First-principles data

When BaS3 (P-421m) is measured, the band gap is 2.51 eV (nanostructure, diffuse reflectance). vdW-DF-C09 gives tetragonal BaS₃ (P4̄2₁m) (+1.5% biaxial strain in the (001) plane) a computed band gap of 1.29 eV.